## NiPd2O4 (Cmmm)
DFT (PBEsol) results
volume: 11.4 Å³ per atom

## hexagonal close-packed Ti, under uniaxial strain of +2% in the [0001] direction, other dimensions fixed
DFT (PBEsol) results
electrical resistivity at 300 K: 47.8 micro-ohm cm
observed: unstrained Ti (P63/mmc): resistivity = 39 μΩ cm (polycrystal, 273 K, handbook value)

## InGaTe₃ (Cmc2₁), +1.5% uniaxial strain parallel to [100]
r2SCAN+D3(BJ) results
a: 4.297 Å
cell parameter along the b axis: 21.70 Å
lattice constant c: 6.943 Å
theoretical density: 5.820 g cm⁻³
mean distance to the closest neighbouring atom: 2.679 Å
shortest Te–X distance (X in the first shell): 2.584 Å

## Sc₆O (P3̄1m), at a pressure of 1 GPa
HSE06 hybrid DFT results
volume: 20.8 Å³ per atom